Calculated properties

* orthorhombic Pb4 S1 Se3 (#47): GGA-PBEsol shear modulus (Hill average) 30.26 GPa, Young's modulus (Hill average) 76.77 GPa, Poisson's ratio (Hill average) 0.268, longitudinal speed of sound in a polycrystal 3.411 km/s, transverse speed of sound in a polycrystal 1.919 km/s, elastic Debye temperature 210.0 K
* tetragonal O8 Rb3 Ta1 (#121): GGA-PBEsol shear modulus (Hill average) 14.65 GPa, Young's modulus (Hill average) 38.17 GPa, elastic constant C11 76.12 GPa, elastic constant C12 24.21 GPa, elastic constant C13 15.28 GPa
* cubic diamond (C): GGA-PBEsol shear modulus (Hill average) 526.7 GPa, Young's modulus (Hill average) 1137 GPa, elastic constant C11 1069 GPa, elastic constant C12 141.9 GPa, elastic constant C44 573.7 GPa, Poisson's ratio (Hill average) 0.080 [experimental value: shear modulus 533 GPa (diamond, polycrystal, 298 K), Young's modulus 1141 GPa (diamond, natural diamond), C11 1079 GPa (single crystal, 300 K), C12 130 GPa (diamond), C44 576 GPa (cubic, single crystal), Poisson's ratio 0.07 (diamond, 298 K)]
* cubic Al1 Nb1 O4 (#216): GGA-PBEsol shear modulus (Hill average) 20.51 GPa, Young's modulus (Hill average) 57.47 GPa, elastic constant C11 113.9 GPa, elastic constant C12 87.66 GPa, elastic constant C44 27.68 GPa
* Hf2RhZn (P4/mmm): PET-OMAD-S (machine-learned potential) shear modulus (Hill average) 29.85 GPa, Young's modulus (Hill average) 83.50 GPa, elastic constant C11 158.1 GPa, elastic constant C12 143.5 GPa, elastic constant C13 118.3 GPa, elastic constant C33 162.0 GPa
* orthorhombic Ag1 Al7 (#47): EAM (force field) shear modulus (Hill average) 26.52 GPa, Young's modulus (Hill average) 72.12 GPa, Poisson's ratio (Hill average) 0.360, longitudinal speed of sound in a polycrystal 5.721 km/s, transverse speed of sound in a polycrystal 2.677 km/s, elastic Debye temperature 351.4 K
* Na2AlGaSe4 (I-42m): SevenNet-l3i5 (machine-learned potential) shear modulus (Hill average) 10.82 GPa, Young's modulus (Hill average) 28.51 GPa, highest zone-centre vibration of the computed cell 355.1 cm⁻¹, Poisson's ratio (Hill average) 0.318
* tetragonal Cu1 Mo1 Pt2 (#123): EAM (force field) shear modulus (Hill average) 47.29 GPa, Young's modulus (Hill average) 131.3 GPa, elastic constant C11 297.1 GPa, elastic constant C12 122.3 GPa, elastic constant C13 179.5 GPa, elastic constant C33 207.4 GPa